DFT results

* ordered Ge0.75Si0.25 (space group R3m): GFN1-xTB (tight binding) cell volume per atom 23.7 A^3/atom
* AlSb (space group P4/mmm): LDA cell volume per atom 21.6 A^3/atom [lab value: AlSb (F-43m): volume 28.86 Å³/atom (diffraction)]
* PbGeAs2 (space group R3m): PBE+D3(BJ) cell volume per atom 30.0 A^3/atom
* AgCu2Sn (space group Fm-3m): PBE cell volume per atom 16.3 A^3/atom
* Li4TaBiNb2O12 (space group R3), -3% uniaxial strain parallel to [0001]: r²SCAN+D3(BJ) cell volume per atom 10.5 A^3/atom
* Mn5SbFe2O12 (space group Cm): PBE+U cell volume per atom 10.9 A^3/atom
* Pb3CdSeTe3 (space group Pmmm), -3.6% uniaxial strain parallel to [010]: PBE cell volume per atom 31.7 A^3/atom
* cubic perovskite PbMoO3 (space group Pm-3m): PBEsol+U cell volume per atom 12.6 A^3/atom
* rutile SnO2 (space group P42/mnm): LDA cell volume per atom 11.7 A^3/atom [lab value: volume 11.92 Å³/atom (diffraction)]
* ordered Hf0.25Zr0.75O2 (space group Pmm2): PBE cell volume per atom 11.5 A^3/atom
* ZrSnTe4 (space group P2/m), +3% uniaxial strain along [001]: PBE+D3(BJ) cell volume per atom 30.8 A^3/atom
* ordered BaZr0.5Ti0.5O3 (space group Fm-3m): MACE-MPA-0 (machine-learned potential) cell volume per atom 14.2 A^3/atom
* WMoS4 (space group P-3m1): r²SCAN+D3(BJ)+SOC cell volume per atom 17.9 A^3/atom
* ordered Ge0.25Si0.75O2 (space group Pmmm), under 15 GPa: PBEsol cell volume per atom 7.9 A^3/atom
* MnBi (space group Cmcm): revPBE cell volume per atom 24.5 A^3/atom [lab value: MnBi (P63/mmc): volume 24.50 Å³/atom (diffraction)]
* NaCl-type CuO, under 16 GPa: PET-MAD-S 1.6 (machine-learned potential) cell volume per atom 8.5 A^3/atom [lab value: CuO (C2/c) at ambient pressure: volume 9.85 Å³/atom (diffraction)]
* wurtzite InN (space group P63mc), -2.25% biaxial strain in the (10-10) plane: LDA cell volume per atom 14.9 A^3/atom [lab value: unstrained InN (P63mc): volume 15.39 Å³/atom (diffraction)]
* alpha-CsCl, -1.5% equibiaxial strain in (111): PET-MAD-S 1.6 (machine-learned potential) cell volume per atom 34.7 A^3/atom [lab value: unstrained CsCl (Pm-3m): volume 34.84 Å³/atom (diffraction)]
* ordered In0.5Ga0.25Al0.25Sb0.25As0.75 (space group Cm): PBEsol cell volume per atom 27.0 A^3/atom
* ordered GaAs0.6Sb0.4 (space group R3m), +1.2% equibiaxial strain in (11-20): PET-OMat-S (machine-learned potential) cell volume per atom 26.7 A^3/atom
* IrCo2Al (space group Immm), -1.5% uniaxial strain along [100]: PBEsol cell volume per atom 12.0 A^3/atom
* ordered Ge0.5Sn0.5O2 (space group Cmmm): PBEsol cell volume per atom 10.8 A^3/atom
* Zn2HfSnO6 (space group R3), +1% uniaxial strain along [11-20]: PBEsol cell volume per atom 11.4 A^3/atom
* NaCuB2Te4 (space group I422), under 4 GPa: PBEsol cell volume per atom 19.7 A^3/atom
* In3Na5O4 (space group Pmm2), +0.5% uniaxial strain parallel to [010]: MACE-MPA-0 (machine-learned potential) cell volume per atom 18.3 A^3/atom
* ordered Sn0.25Si0.75 (space group P3m1): LDA cell volume per atom 22.6 A^3/atom
* Ag3Au5 (space group I4/mmm), +2% equibiaxial strain in (110): PBE cell volume per atom 17.9 A^3/atom
* TiSi (space group Cmmm): LAK cell volume per atom 14.7 A^3/atom
* ordered Ba0.5Sr0.5TiO3 (space group P4/mmm), +1% uniaxial strain parallel to [110]: rigid-ion Morse (force field) cell volume per atom 12.5 A^3/atom
* Mn2Co3Pt (space group Cmmm): PBEsol cell volume per atom 11.8 A^3/atom
* PtAgCuAl (space group Pmmm), +3.6% uniaxial strain along [001]: PET-OMat-S (machine-learned potential) cell volume per atom 14.9 A^3/atom
* hexagonal Ni2In (space group P63/mmc): SevenNet-l3i5 (machine-learned potential) cell volume per atom 14.0 A^3/atom [lab value: volume 13.56 Å³/atom (diffraction)]